Calculations on Ba2AgAl2O6 (C2/m) with SevenNet-l3i5 (machine-learned potential) yield a V/N of 17.8 Å³ per atom.

Calculations on Sb₂Ga₂NAs₃ (P3m1) with SevenNet-0 (machine-learned potential) yield a V/N of 24.1 Å³ per atom.

With WC, we obtain for PbSiGe2 (Amm2) a V/N of 26.6 Å³ per atom.

Calculations on Co₄Sc₅Si (P4/mmm) with HSE06 yield a V/N of 16.8 Å³ per atom.

Calculations on Fe2Co4AlGa (P4/nmm) with SevenNet-l3i5 (machine-learned potential) yield a V/N of 11.7 Å³ per atom.

With HISS, we obtain for BiScBa₂N₆ (P4/mmm) (+2.4% uniaxial strain along [110]) a V/N of 15.9 Å³ per atom.

Calculations on ZrV2C (Cmcm) with r2SCAN yield a V/N of 12.9 Å³ per atom.

Calculations on Ba2NbIrO6 (Fm-3m) with SevenNet-l3i5 (machine-learned potential) yield a V/N of 13.9 Å³ per atom.

Calculations on W₃VSe₅Te₃ (P3m1) with r2SCAN+rVV10 yield a V/N of 22.7 Å³ per atom.

With rev-vdW-DF2, we obtain for ZrHfS₆ (Pm) a V/N of 20.5 Å³ per atom.

With SOGGA, we obtain for Hf₃BN₂ (Immm) a V/N of 12.0 Å³ per atom.

Calculations on V₃WO₈ (Immm) with r2SCAN yield a V/N of 10.4 Å³ per atom.

With PBEsol+D3(BJ), we obtain for CaSiN2 (I-42d) a V/N of 11.6 Å³ per atom. Measurements on CaSiN2 (Pbca) find a volume of 12.11 Å³/atom (150 K, diffraction).

Calculations on SnMgPb₂S₄ (R3̄m) with HSE06 yield a V/N of 23.8 Å³ per atom.

Calculations on PbMn2Cl6 (P-31m) with PET-OMat-S (machine-learned potential) yield a V/N of 26.3 Å³ per atom.

Calculations on C20H16Br4FeS8Se8 (P-1) (+0.5% uniaxial strain along [010]) with rVV10 yield a V/N of 15.7 Å³ per atom.